DFT results

Compound & Space group & Case & measured & Method & Remark & Result \\
\hline
PdNiIn2 & P4/mmm & - & - & r²SCAN & - & electron-phonon resistivity at 300 K 9.8 μΩ cm \\
ScCu3In2O6 & P-3m1 & - & - & GGA-PBEsol & - & average volume per atom 13.3 Å³ per atom \\
Fr6Se2IBr & P-6m2 & +1% biaxial strain in the (0001) plane & - & HSE & - & calculated bandgap 2.01 eV \\
Heusler GaCo$_2$Fe & - & uniaxial strain ∥ [111]: +0.75% & unstrained GaCo2Fe (Fm-3m): volume = 11.80 Å³/atom (diffraction) & CHGNet 0.3.0 (machine-learned potential) & - & average volume per atom 11.7 Å³ per atom \\
Mo$_2$TaSiC$_4$ & P3m1, No. 156 & - & - & r²SCAN & - & D(E) averaged from about 0.2 eV below to about 0.2 eV above E$_F$ 0.120 states/eV per atom \\
GaHf$_2$As$_3$ & P-4m2, No. 115 & - & - & r²SCAN & - & phonon-limited basal-plane resistivity at 300 K 22.04 μΩ cm; phonon-limited electrical resistivity ρ$_c$ at 300 K 98.59 μΩ cm; electron-phonon coupling strength λ 0.472; mean free path of electrons at 300 K 7.208 nm \\
Ru$_3$MoSi$_2$ & P4/mmm, No. 123 & - & - & r²SCAN & - & calculated bandgap 0.00 eV \\
K$_2$FrF$_3$ & P-3m1, No. 164 & - & - & PBEsol+SOC & - & calculated bandgap 5.00 eV \\
zinc-blende MgSe & F-43m, No. 216 & - & - & HSE & - & average volume per atom 26.3 Å³ per atom \\
GaCuLi$_2$F$_6$ & C2/m, No. 12 & - & - & r²SCAN & - & calculated density 3.803 g/cm3; average nearest-neighbour interatomic distance 1.870 Å; length of lattice vector a 6.279 Å; b 7.927 Å; cell parameter along the c axis 5.274 Å; lattice parameter β (conventional cell) 119.7 deg \\
Sr$_3$BAsO$_3$ & P6$_3$/mmc, No. 194 & - & - & r2SCAN+D4 & doubtful & m$_h$* (harmonic average over directions) 1.131 m0 \\
Cr3Bi2 & R-3m & - & - & r²SCAN & - & lowest ω$_{opt}$(Γ) (< 0 if imaginary) 71.67 cm^-1 \\